Simulation summary

Crystal & Symmetry & Method & Spin magnetisation [T] & lab value \\
\hline
Mn$_{4}$Ni$_{15}$Ge (manganese nickel germanide) & P4/mmm & r2SCAN + SOC & 1.21 & - \\
intermetallic Zr$_{3}$MnRh$_{2}$ & Cmmm & r2SCAN + SOC & 0.25 & - \\
Fe$_{2}$RhGe (iron rhodium germanide) & F$\bar{4}$3m & r2SCAN + SOC & 1.28 & - \\
intermetallic NbFeNiAl & F$\bar{4}$3m & r2SCAN + SOC & 0.44 & - \\
intermetallic MgFePdPt & F$\bar{4}$3m & r2SCAN + SOC & 0.74 & - \\
intermetallic VFeRu$_{2}$ & Fm$\bar{3}$m & r2SCAN + SOC & 1.03 & - \\
intermetallic Ti$_{3}$W & Fm$\bar{3}$m & r2SCAN + SOC & 0.39 & - \\
quaternary Heusler VFeCoSi & - & r2SCAN + SOC & 0.52 & VFeCoSi (alloy, Fm-3m): saturation moment per atom = 0.525 μB (film, 10 K, saturation magnetisation) \\